## monoclinic Au$_{4}$H$_{4}$SeS$_{3}$ (Cm), -1.6% biaxial strain parallel to (100)
r²SCAN+D3(BJ)-ATM results
mean atomic volume: 18.8 Å³ per atom

## trigonal Be$_{3}$HgZn$_{2}$Te$_{6}$ (P3m1)
PBEsol results
mean atomic volume: 25.9 Å³ per atom

## trigonal Be$_{6}$S$_{5}$O (P31m)
rVV10 results
mean atomic volume: 13.1 Å³ per atom

## orthorhombic YCu$_{3}$Si$_{2}$ (Cmmm)
PBEsol results
mean atomic volume: 14.4 Å³ per atom

## monoclinic TiSnS$_{2}$Se$_{2}$ (Pm)
r²SCAN+D3(BJ) results
mean atomic volume: 23.0 Å³ per atom

## orthorhombic AgCuAl$_{2}$ (Pmm2)
PET-OMAD-S (machine-learned potential) results
mean atomic volume: 14.6 Å³ per atom

## ZrTi2Mo (P4/mmm)
r2SCAN results
mean atomic volume: 18.1 Å³ per atom

## Pd3Zn (Pm-3m), +1.5% biaxial strain in the (001) plane
r2SCAN results
mean atomic volume: 14.6 Å³ per atom

## CsRbNa2Ti2O6 (Amm2), +3.6% uniaxial strain along [100]
r2SCAN results
mean atomic volume: 15.6 Å³ per atom

## AgCuAl2Te4 (I-42m)
HSE06 results
mean atomic volume: 29.1 Å³ per atom

## orthorhombic CsCuSe (Cmcm), -1.2% uniaxial deformation along [100]
r2SCAN results
mean atomic volume: 36.5 Å³ per atom

## monoclinic Hf$_{2}$ZrSSe$_{5}$ (Cm), -2% biaxial strain parallel to (001)
MACE-MPA-0+D3(BJ) (machine-learned potential) results
mean atomic volume: 22.9 Å³ per atom

## K2Li2PtO4 (C2/m)
r²SCAN+D3(BJ)-ATM results
mean atomic volume: 11.9 Å³ per atom

## rhombohedral GaAl$_{4}$N$_{5}$ (R3m), P = 2 GPa
PET-OMat-S (machine-learned potential) results
mean atomic volume: 10.8 Å³ per atom

## delta-AuSn (P6$_{3}$/mmc), -1.2% biaxial strain parallel to (0001)
HSE06 results
mean atomic volume: 22.6 Å³ per atom
experiment: unstrained AuSn (P63/mmc): volume 22.35 Å³/atom (diffraction)

## MgGe2O5 (Cmcm)
HSE06 results
mean atomic volume: 10.5 Å³ per atom

## tetragonal Ti$_{2}$CuPd$_{5}$ (I4/mmm), -2.4% biaxial strain parallel to (001)
EAM (force field) results
mean atomic volume: 15.2 Å³ per atom

## 15R-SiC, -0.8% biaxial strain parallel to (11$\bar{2}$0)
MACE-MPA-0 (machine-learned potential) results
mean atomic volume: 10.4 Å³ per atom
experiment: unstrained SiC (P3m1): volume 10.33 Å³/atom (diffraction)

## monoclinic Sc$_{2}$S$_{3}$ (C2/m)
LDA results
mean atomic volume: 20.1 Å³ per atom

## orthorhombic Ca$_{4}$MgTe$_{5}$ (Immm)
PET-OMat-S (machine-learned potential) results
mean atomic volume: 31.6 Å³ per atom

## cubic MgCd$_{3}$Se$_{4}$ (P$\bar{4}$3m)
WC results
mean atomic volume: 28.0 Å³ per atom

## tetragonal Sr$_{2}$NiO$_{2}$F$_{2}$ (I4/mmm)
PBEsol results
mean atomic volume: 13.8 Å³ per atom

## orthorhombic InAlB$_{2}$Sb$_{4}$ (Pmm2)
r²SCAN+SOC results
mean atomic volume: 24.7 Å³ per atom

## monoclinic Na$_{3}$ZnF$_{6}$ (C2/m)
PBEsol results
mean atomic volume: 12.8 Å³ per atom